First-principles data

PBEsol predicts that trigonal In3Al3N2As4 in #156 has a mean atomic volume of 21 Å3/atom.
LDA gives TaNb3PN3 in Cm a mean atomic volume of 12 Å3/atom.
r²SCAN gives rhombohedral Sn2Pb2SSe3 in #160 a mean atomic volume of 28 Å3/atom.
r2SCAN+SOC gives TaNbMo4 in P-3m1 a mean atomic volume of 16 Å3/atom.
r²SCAN gives rhombohedral YVN2 in #166 a mean atomic volume of 11 Å3/atom.
MACE-MPA-0 (machine-learned potential) gives CaCuPtSi2 in I-4m2 a mean atomic volume of 17 Å3/atom.
LDA gives trigonal Pb2HgZn3O6 in #156 a mean atomic volume of 15 Å3/atom.
LDA gives tetragonal Mg2Zn3O5 in #119 (at 1.5 GPa) a mean atomic volume of 11 Å3/atom.
SOGGA11 gives orthorhombic Ga3Al2As4Sb in #44 a mean atomic volume of 24 Å3/atom.
MACE-MPA-0 (machine-learned potential) gives YCoAl5 in P4/mmm (+2% uniaxial strain along [100]) a mean atomic volume of 17 Å3/atom.
PET-OMAD-S (machine-learned potential) predicts that tetragonal Na2HgSiS4 in #121 (-4.5% uniaxial strain along [110]) has a mean atomic volume of 23 Å3/atom.
MACE-MPA-0 (machine-learned potential) gives rhombohedral In4AlAs3Sb2 in #160 (+1.5% biaxial strain in the (0001) plane) a mean atomic volume of 31 Å3/atom.
r2SCAN+rVV10+SOC predicts that monoclinic TlI (thallium iodide) in #11 has a mean atomic volume of 38 Å3/atom. Measurements on TlI (Pm-3m) find a volume of 36.99 Å³/atom (diffraction).
HSE06 predicts that cubic RhSbSe in #198 has a mean atomic volume of 20 Å3/atom.
OFR2 gives trigonal RbMoTeO6 in #149 (+1% uniaxial strain along [0001]) a mean atomic volume of 17 Å3/atom.
MS-B86bl predicts that tetragonal Sc2RuIn in #123 (at 1.5 GPa) has a mean atomic volume of 19 Å3/atom. Measurements on Sc2RuIn (P4/mmm) at ambient pressure find a volume of 19.23 Å³/atom (293 K, diffraction).